Computed values

monoclinic AgAu2TeSe3I (space group Cm), under uniaxial strain of +3% in the [001] direction, other dimensions fixed by r2SCAN+SOC => energy relative to the unstrained cell 2.335 meV/atom, uniaxial stress, positive in tension 0.845 GPa
tetragonal CuNi2Co (space group P4/mmm) by EAM (force field) (remark: doubtful: the cell and its end members may not have kept one structure) => energy of mixing from Ni3Co and Cu3Co in the Pm-3m structure 12.14 meV/atom
orthorhombic AgCuAl (space group Fmmm) by r2SCAN+rVV10 => volume 15 Å³/atom
tetragonal MgTe (space group P4_2/mnm), P = 1.5 GPa by SCAN+rVV10 => volume 33 Å³/atom [experiment: MgTe (P63mc) at ambient pressure: volume = 33.00 Å³/atom (diffraction)]
tetragonal Mg4PdCu (space group I422) by r²SCAN (remark: without LO-TO splitting) => highest zone-center phonon 269 cm-1
Ti4IrAg (space group P4/mmm) by GGA-PBEsol => resistivity times mean free path, ρλ (in the basal plane) 13.86 10⁻¹⁶ Ω m², resistivity times mean free path, ρλ (along c) 22.45 10⁻¹⁶ Ω m², Poisson's ratio (Hill average) 0.293, longitudinal speed of sound in a polycrystal 5.401 km/s, transverse speed of sound in a polycrystal 2.920 km/s, elastic Debye temperature 385.9 K
rhombohedral Al2B3P4As (space group R3m) by HSE => volume 15 Å³/atom
rhombohedral MgTl2O2 (space group R-3m) by rev-vdW-DF2 => bulk modulus 43 GPa
MnFe2ZnN (space group P4/mmm) by SCAN (remark: doubtful: it includes the strain energy of another functional's geometry) => formation energy -0.2 eV/atom
trigonal Zn8SeTe7 (space group P3m1), under biaxial strain of -3% in the (10-10) plane, other dimensions fixed by r²SCAN (remark: without LO-TO splitting) => highest zone-center phonon 241 cm-1
monoclinic Y4Co4InGa (space group C2/m) by LDA => density of states within about 0.4 eV of the Fermi level 1.043 states/eV per atom, spin polarisation near the Fermi level -2.36 %, largest spin moment on one atom 0.085 μB
NiAs2 (space group C2/c) by PET-OMAD-S (machine-learned potential) (remark: without LO-TO splitting) => highest zone-center phonon 319 cm-1
hexagonal MoP (space group P-6m2), under +2.4% shear between [11-20] and [0001] by GW (G0W0@PBEsol) => density of states within about 0.2 eV of the Fermi level 0.405 states/eV per atom, mean Fermi velocity 6.254 10⁵ m/s
tetragonal Cu2ZnTiS4 (space group I-42m) by N12 => elastic constant C13 71.07 GPa, elastic constant C33 101.7 GPa, elastic constant C44 29.51 GPa, Poisson's ratio (Hill average) 0.369, longitudinal speed of sound in a polycrystal 5.277 km/s, transverse speed of sound in a polycrystal 2.402 km/s
orthorhombic WMoRu5Cu (space group Amm2) by GGA-PBEsol => volume 14 Å³/atom
tetragonal MgCdSe2 (space group P-4m2) by GGA-PBEsol => mean lattice thermal conductivity at 300 K 6.454 W/(m K), lattice thermal conductivity across the c axis at 300 K 6.847 W/(m K), lattice thermal conductivity along the c axis at 300 K 5.669 W/(m K), mean lattice thermal conductivity at 300 K with a single isotope of each element 6.636 W/(m K)